[HSE06@PBE] AgGaBr4 (space group C2/m, #12): computed energy gap = 2.16 eV
[SevenNet-0 (machine-learned potential)] ZrSn3S8 (space group R-3m, #166), As substituting for S (next to 3 Sn), substitution level 1/16: substitution energy E_sub = 0.97 eV
[PBEsol] ordered Hf0.5Zr0.5N(11-20) surface (space group P-6m2, #187), 9.4 Å thick film: γ_surf = 2.82 J m⁻²
[PBE] Pt2Mo-type VNi2 (space group Immm, #71): V/N = 11.5 Å3/atom; vs measured: volume = 11.57 Å³/atom (diffraction)
[r2SCAN] Cs2O (space group R-3m), (11-20) surface, 6.4 Å film: electron affinity (EA) = 1.28 eV; vs measured: Cs2O (R-3m): electron affinity = 0.6 eV (n-type)
[r²SCAN+D3(BJ)-ATM] K4IrO4(100) surface (space group I4/m, #87), 15.6 Å thick film (remark: doubtful: it includes the strain energy of another functional's geometry): γ_surf = 0.74 J m⁻²
[WC] GaAlNP(11-20) surface (space group P3m1, #156), 6.9 Å thick film (remark: doubtful: it includes the strain energy of another functional's geometry): γ_surf = 0.47 J m⁻²
[LDA] orthorhombic NiGe(001) surface (space group Pnma, #62), 8.6 Å thick film (remark: doubtful): DOS near E_F (about ±0.2 eV) = 0.494 states/eV per atom